We ran DFT (PBE) on HfSi5C6 (space group Pm) and found that its density is 4.753 g/cm³, its mean distance to the nearest neighbour is 1.913 Å, its lattice constant a is 5.493 Å, its lattice constant b is 3.166 Å, its lattice constant c is 7.856 Å and its β of the conventional cell is 90.33 °.
We ran HSE06@PBE on WMoS4 (space group P-6m2) (+1% uniaxial strain along [0001]) and found that its calculated smallest direct gap is 2.044 eV. When unstrained WMoS4 (alloy, P63/mmc) is measured, the smallest direct gap is 1.92 eV (80 K, reflectance).
When BaSrTi2O6 (space group Fm-3m) (+3% biaxial strain in the (001) plane) is calculated with WC, the volume is 12.8 Å³ per atom.
When Bi<sub>4</sub>TeSe<sub>3</sub> (space group R-3m) is calculated with PET-MAD-S 1.6 (machine-learned potential) (remark: without LO-TO splitting), the highest zone-center phonon frequency is 133 cm⁻¹.
When Zn3WN4 (space group Pmn21) is calculated with DFT (PBEsol), the mean electron effective mass is 0.78 electron masses.
When MoP (space group P-6m2) (+1.6% uniaxial strain along [11-20], other dimensions held) is calculated with LDA+SOC, the density of states within about 0.2 eV of the Fermi level is 0.431 states/eV per atom and the mean Fermi velocity is 5.713 10⁵ m/s.
When LiBiO<sub>3</sub> (space group R-3c) is calculated with MACE-MPA-0+D3(BJ) (machine-learned potential), the shear modulus (Hill average) is 50.15 GPa, the Young's modulus (Hill average) is 131.2 GPa, the elastic constant C11 is 191.7 GPa, the elastic constant C12 is 87.19 GPa, the elastic constant C13 is 77.89 GPa and the elastic constant C33 is 158.7 GPa.
We ran AM05 on Ta<sub>3</sub>CrC<sub>2</sub> (space group P6<sub>3</sub>/mmc) and found that its density of states within about 0.4 eV of the Fermi level is 0.602 states/eV per atom.